Formula; Space group; Case; Functional; Remark; Result; measured
PdPtMnTe6; P312, no. 149; -; MACE-MPA-0 (machine-learned potential); -; ΔEf -0.34 eV/atom; -
Zr3Ti3Sn2Ga; P-62m, no. 189; -; HSE06; -; average DOS within approximately ±0.2 eV of the Fermi level 0.530 states/eV per atom; -
Ti2PtNiSi2; R3m, no. 160; -1.2% uniaxial strain along [11-20]; LAK; -; cell volume per atom 15.8 Å³ per atom; -
IBr3; P-1, no. 2; at 2 GPa; HSE06+D3; -; calculated Eg 1.91 eV; -
Rb2TeO2F4; I4/m, no. 87; -; HSE06; -; ΔEf -2.14 eV/atom; -
YbFe2Ge2; I4/mmm, no. 139; spins alternating (110) planes; HSE06; -; cell volume per atom 18.1 Å³ per atom; -
SnGe5N8; F-43m, no. 216; -; PBEsol; -; K0 219 GPa; -
PtAg6; I4/mmm, no. 139; -; GFN1-xTB (tight binding); -; cell volume per atom 18.6 Å³ per atom; -
TlNiAlF6; P312, no. 149; +2.4% biaxial strain in the (0001) plane; r2SCAN; -; magnetization M 0.22 μB/atom; -
ZrSiS4; I41/amd, no. 141; at 2 GPa; HSE06; -; calculated lowest direct bandgap 2.769 eV; -
Al3GaN4; Pm-3m, no. 221; -; PET-OMat-S (machine-learned potential); -; cell volume per atom 8.8 Å³ per atom; -
Yb4P2O; I4/mmm; -; PBE0; 4f levels left out; "calculated lowest direct bandgap 2.556 eV; optical transition energy (median) 5.997 eV"; -
CIN; Pmmn, no. 59; -; SevenNet-l3i5+D3(BJ) (machine-learned potential); doubtful: it relaxed to a cell whose proportions differ from the given one's by over 8%; K0 23 GPa; -
Ag2ZnSc2S5; Cm, no. 8; -; HSE06; -; calculated Eg 2.59 eV; -
Ba2Mg2As2O; I4/mmm, no. 139; -; r2SCAN; -; ΔEf -1.64 eV/atom; -
hcp Pd; P63/mmc; -; r2SCAN; -; cell volume per atom 15.0 Å³ per atom; Pd (Fm-3m): volume 14.71 Å³/atom (diffraction)
FePt3; I4/mmm, no. 139; -; PBEsol+DMFT; -; "long-time d-shell moment in the paramagnet (maximum over sites) 2.754 μB; largest unscreened (instantaneous) d-shell local moment 2.935 μB"; -
Nb2V3Fe; R-3m; -1.6% biaxial strain in the (0001) plane; r2SCAN; -; "average DOS within approximately ±0.2 eV of the Fermi level 0.871 states/eV per atom; energy relative to the unstrained structure 6.617 meV atom⁻¹; avg. in-plane stress (+ = tension) -4.461 GPa"; -
Cr2NbWN4; P3m1, no. 156; +0.8% biaxial strain in the (0001) plane; r2SCAN; -; cell volume per atom 11.3 Å³ per atom; -
Ti4MgSiC2; P-6m2, no. 187; -; PET-OMAD-S (machine-learned potential); -; "G_VRH 72.73 GPa; Young's modulus (Voigt–Reuss–Hill average) 180.1 GPa; single-crystal elastic constant C11 248.1 GPa; single-crystal elastic constant C12 71.25 GPa; single-crystal elastic constant C13 50.28 GPa; single-crystal elastic constant C33 202.2 GPa"; -
Gd3S2F4; I4/mmm; -1.5% uniaxial strain along [001]; HSE06; -; calculated Eg 0.00 eV; -
Sc7Ni2Te2; Imm2; -; AM05; doubtful: it includes the strain energy of another functional's geometry; ΔEf -0.64 eV/atom; -
Bi2O2S; Pnnm, no. 58; +1% biaxial strain in the (100) plane; PBEsol; -; "energy relative to the unstrained structure 1.475 meV atom⁻¹; avg. in-plane stress (+ = tension) 1.542 GPa"; -
InCu2Sb; P4/mmm, no. 123; -; LDA; doubtful: the cell is unstable against strain in DFT; "single-crystal elastic constant C11 105.4 GPa; single-crystal elastic constant C12 124.2 GPa; single-crystal elastic constant C13 52.04 GPa; single-crystal elastic constant C33 181.0 GPa; single-crystal elastic constant C44 -7.76 GPa"; -